Ba1 Bi2 O6 (P-31m)
functional: PET-OMat-S (machine-learned potential)
mean lattice thermal conductivity at 300 K: 3.429 W/(m K)
lattice thermal conductivity across the c axis at 300 K: 3.975 W/(m K)
lattice thermal conductivity along the c axis at 300 K: 2.336 W/(m K)
mean lattice thermal conductivity at 300 K with a single isotope of each element: 3.437 W/(m K)

Li1 Nb1 Rh1 Tl1 (F-43m)
functional: r2SCAN
mean lattice thermal conductivity at 300 K: 7.805 W/(m K)
mean lattice thermal conductivity at 300 K with a single isotope of each element: 7.845 W/(m K)

O8 Ta1 V1 Y2 (I-4m2)
functional: PET-OMAD-S (machine-learned potential)
mean lattice thermal conductivity at 300 K: 3.168 W/(m K)
lattice thermal conductivity across the c axis at 300 K: 2.768 W/(m K)
lattice thermal conductivity along the c axis at 300 K: 3.970 W/(m K)
mean lattice thermal conductivity at 300 K with a single isotope of each element: 3.171 W/(m K)

ordered Ge0.75Si0.25 (P-4m2), at a pressure of 8 GPa
functional: PBEsol
remark: doubtful
mean lattice thermal conductivity at 300 K: 37.98 W/(m K)
lattice thermal conductivity across the c axis at 300 K: 40.29 W/(m K)
lattice thermal conductivity along the c axis at 300 K: 33.37 W/(m K)
mean lattice thermal conductivity at 300 K with a single isotope of each element: 42.37 W/(m K)

Ruddlesden-Popper Sr2TiO4, shear strain of +2.25% between the [001] and [110] directions
functional: PET-OMat-S (machine-learned potential)
mean lattice thermal conductivity at 300 K: 4.353 W/(m K)
lattice thermal conductivity across the c axis at 300 K: 5.034 W/(m K)
lattice thermal conductivity along the c axis at 300 K: 2.993 W/(m K)
mean lattice thermal conductivity at 300 K with a single isotope of each element: 4.363 W/(m K)
experiment: Sr2TiO4 (I4/mmm): thermal conductivity = 2.9 W/(m K) (film, 200 nm, along c, 295 K, time-domain thermoreflectance)

Al1 N3 Sc2 (Immm), at a pressure of 10 GPa
functional: PET-OMat-S (machine-learned potential)
mean lattice thermal conductivity at 300 K: 15.43 W/(m K)
mean lattice thermal conductivity at 300 K with a single isotope of each element: 15.44 W/(m K)

Ga2 N4 Si1 Zn1 (Pmm2)
functional: PET-OMat-S (machine-learned potential)
mean lattice thermal conductivity at 300 K: 38.71 W/(m K)
mean lattice thermal conductivity at 300 K with a single isotope of each element: 41.16 W/(m K)

Al4P3Sb (R3m), +1.2% uniaxial strain along [0001]
functional: PET-MAD-S 1.6 (machine-learned potential)
mean lattice thermal conductivity at 300 K: 30.95 W/(m K)
lattice thermal conductivity across the c axis at 300 K: 40.48 W/(m K)
mean lattice thermal conductivity at 300 K with a single isotope of each element: 31.20 W/(m K)

MgZn3O4 (R-3m), at 4 GPa
functional: r2SCAN
mean lattice thermal conductivity at 300 K: 8.555 W/(m K)
lattice thermal conductivity across the c axis at 300 K: 9.355 W/(m K)
lattice thermal conductivity along the c axis at 300 K: 6.955 W/(m K)
mean lattice thermal conductivity at 300 K with a single isotope of each element: 8.719 W/(m K)

zinc-blende MgSe (F-43m)
functional: r2SCAN
mean lattice thermal conductivity at 300 K: 27.49 W/(m K)
mean lattice thermal conductivity at 300 K with a single isotope of each element: 30.52 W/(m K)

ordered Mg0.75Zn0.25O (Pmm2), at a pressure of 8 GPa
functional: PET-OMat-S (machine-learned potential)
mean lattice thermal conductivity at 300 K: 31.28 W/(m K)
mean lattice thermal conductivity at 300 K with a single isotope of each element: 32.64 W/(m K)

ordered SrTe0.25S0.75 (Pm-3m)
functional: PET-OMat-S+D3(BJ) (machine-learned potential)
mean lattice thermal conductivity at 300 K: 5.009 W/(m K)
mean lattice thermal conductivity at 300 K with a single isotope of each element: 5.061 W/(m K)

ordered AlP0.5As0.5 (P-4m2), at a pressure of 1 GPa
functional: PET-MAD-S 1.6+D3(BJ) (machine-learned potential)
mean lattice thermal conductivity at 300 K: 70.39 W/(m K)
lattice thermal conductivity across the c axis at 300 K: 74.94 W/(m K)
lattice thermal conductivity along the c axis at 300 K: 61.28 W/(m K)
mean lattice thermal conductivity at 300 K with a single isotope of each element: 70.39 W/(m K)

3R-YCuO2, shear strain of +4.5% between the [11-20] and [1-100] directions
functional: PET-OMat-S+D3(BJ) (machine-learned potential)
mean lattice thermal conductivity at 300 K: 14.21 W/(m K)
lattice thermal conductivity across the c axis at 300 K: 13.02 W/(m K)
lattice thermal conductivity along the c axis at 300 K: 16.60 W/(m K)
mean lattice thermal conductivity at 300 K with a single isotope of each element: 14.34 W/(m K)

GaBP2 (P-4m2), -1% uniaxial strain along [001]
functional: PET-OMAD-S (machine-learned potential)
mean lattice thermal conductivity at 300 K: 83.04 W/(m K)
lattice thermal conductivity across the c axis at 300 K: 95.00 W/(m K)
lattice thermal conductivity along the c axis at 300 K: 59.13 W/(m K)
mean lattice thermal conductivity at 300 K with a single isotope of each element: 90.88 W/(m K)

ordered Sc0.5Ga0.5N (R-3m), uniaxial strain ε = -1% along [0001]
functional: PET-OMat-S+D3(BJ) (machine-learned potential)
mean lattice thermal conductivity at 300 K: 11.89 W/(m K)
lattice thermal conductivity across the c axis at 300 K: 12.50 W/(m K)
lattice thermal conductivity along the c axis at 300 K: 10.66 W/(m K)
mean lattice thermal conductivity at 300 K with a single isotope of each element: 11.96 W/(m K)

zincblende ZnO
functional: r2SCAN
mean lattice thermal conductivity at 300 K: 53.84 W/(m K)
mean lattice thermal conductivity at 300 K with a single isotope of each element: 60.44 W/(m K)
experiment: ZnO (wurtzite, P63mc): thermal conductivity = 0.54 W/(cm K) (approximate value)

Al1 In1 O3 (R3m), uniaxial strain ε = +1.5% along [11-20]
functional: PET-OMAD-S (machine-learned potential)
mean lattice thermal conductivity at 300 K: 23.69 W/(m K)
lattice thermal conductivity across the c axis at 300 K: 25.39 W/(m K)
lattice thermal conductivity along the c axis at 300 K: 20.28 W/(m K)
mean lattice thermal conductivity at 300 K with a single isotope of each element: 23.73 W/(m K)

BTeF (R3m)
functional: r2SCAN+D3(BJ)
remark: doubtful: two programs disagree under rev-vdW-DF2
mean lattice thermal conductivity at 300 K: 10.63 W/(m K)
lattice thermal conductivity across the c axis at 300 K: 15.00 W/(m K)
lattice thermal conductivity along the c axis at 300 K: 1.896 W/(m K)
mean lattice thermal conductivity at 300 K with a single isotope of each element: 10.97 W/(m K)

In3AlP4 (Amm2)
functional: PET-OMat-S+D3(BJ) (machine-learned potential)
mean lattice thermal conductivity at 300 K: 28.06 W/(m K)
mean lattice thermal conductivity at 300 K with a single isotope of each element: 28.18 W/(m K)

pyrite FeS2 (Pa-3)
functional: PET-MAD-S 1.6 (machine-learned potential)
mean lattice thermal conductivity at 300 K: 34.17 W/(m K)
mean lattice thermal conductivity at 300 K with a single isotope of each element: 36.04 W/(m K)
experiment: thermal conductivity = 37.9 W/(m K) (pyrite, 273 K)

Mg3BN3 (P63/m), at 9 GPa
functional: PET-OMAD-S (machine-learned potential)
mean lattice thermal conductivity at 300 K: 23.26 W/(m K)
lattice thermal conductivity across the c axis at 300 K: 20.79 W/(m K)
lattice thermal conductivity along the c axis at 300 K: 28.19 W/(m K)
mean lattice thermal conductivity at 300 K with a single isotope of each element: 24.24 W/(m K)

3R-AgAlO2, +1.6% (0001) biaxial strain
functional: PET-MAD-S 1.6+D3(BJ) (machine-learned potential)
mean lattice thermal conductivity at 300 K: 37.93 W/(m K)
lattice thermal conductivity across the c axis at 300 K: 37.21 W/(m K)
lattice thermal conductivity along the c axis at 300 K: 39.35 W/(m K)
mean lattice thermal conductivity at 300 K with a single isotope of each element: 38.34 W/(m K)

ordered MgSe0.5S0.5 (P-4m2), superlattice with a 3 + 3 repeat
functional: PET-OMat-S (machine-learned potential)
mean lattice thermal conductivity at 300 K: 11.73 W/(m K)
lattice thermal conductivity across the c axis at 300 K: 13.74 W/(m K)
lattice thermal conductivity along the c axis at 300 K: 7.701 W/(m K)
mean lattice thermal conductivity at 300 K with a single isotope of each element: 12.33 W/(m K)

chalcostibite CuSbS2 (Pnma), uniaxial strain ε = -0.5% along [001]
functional: PET-OMat-S (machine-learned potential)
mean lattice thermal conductivity at 300 K: 2.554 W/(m K)
mean lattice thermal conductivity at 300 K with a single isotope of each element: 2.560 W/(m K)
experiment: unstrained CuSbS2 (Pnma): thermal conductivity = 1.5 W/(m K) (300 K)

ordered Al0.5Ga0.5Sb (P3m1), superlattice with a 3 + 3 repeat
functional: PET-MAD-S 1.6 (machine-learned potential)
mean lattice thermal conductivity at 300 K: 32.35 W/(m K)
lattice thermal conductivity across the c axis at 300 K: 34.63 W/(m K)
lattice thermal conductivity along the c axis at 300 K: 27.80 W/(m K)
mean lattice thermal conductivity at 300 K with a single isotope of each element: 32.94 W/(m K)

ringwoodite (Mg2SiO4)
functional: r2SCAN
mean lattice thermal conductivity at 300 K: 35.79 W/(m K)
mean lattice thermal conductivity at 300 K with a single isotope of each element: 37.04 W/(m K)
experiment: Mg2SiO4 (forsterite, Pnma): thermal conductivity = 5.06 W/(m K)

In2GaP3 (I-4m2), -0.75% biaxial strain in the (001) plane
functional: PET-OMAD-S (machine-learned potential)
mean lattice thermal conductivity at 300 K: 35.72 W/(m K)
lattice thermal conductivity across the c axis at 300 K: 39.36 W/(m K)
mean lattice thermal conductivity at 300 K with a single isotope of each element: 36.47 W/(m K)

Al1 In2 N3 (P63mc)
functional: PET-MAD-S 1.6+D3(BJ) (machine-learned potential)
mean lattice thermal conductivity at 300 K: 59.68 W/(m K)
lattice thermal conductivity across the c axis at 300 K: 64.73 W/(m K)
lattice thermal conductivity along the c axis at 300 K: 49.59 W/(m K)
mean lattice thermal conductivity at 300 K with a single isotope of each element: 60.15 W/(m K)

wurtzite MgTe
functional: PET-OMat-S (machine-learned potential)
mean lattice thermal conductivity at 300 K: 12.02 W/(m K)
lattice thermal conductivity across the c axis at 300 K: 11.50 W/(m K)
lattice thermal conductivity along the c axis at 300 K: 13.05 W/(m K)
mean lattice thermal conductivity at 300 K with a single isotope of each element: 12.47 W/(m K)

Ga2 S2 Te1 (I41md)
functional: PBEsol
mean lattice thermal conductivity at 300 K: 2.937 W/(m K)
lattice thermal conductivity across the c axis at 300 K: 2.899 W/(m K)
mean lattice thermal conductivity at 300 K with a single isotope of each element: 2.972 W/(m K)

O5 Ta2 (Cmmm)
functional: PBEsol
remark: doubtful
mean lattice thermal conductivity at 300 K: 14.07 W/(m K)
mean lattice thermal conductivity at 300 K with a single isotope of each element: 14.08 W/(m K)
experiment: O5 Ta2 (phase not stated): thermal conductivity = 0.12 W/(m K) (cross-plane, 0.5-2.0 um sputtered film on silicon)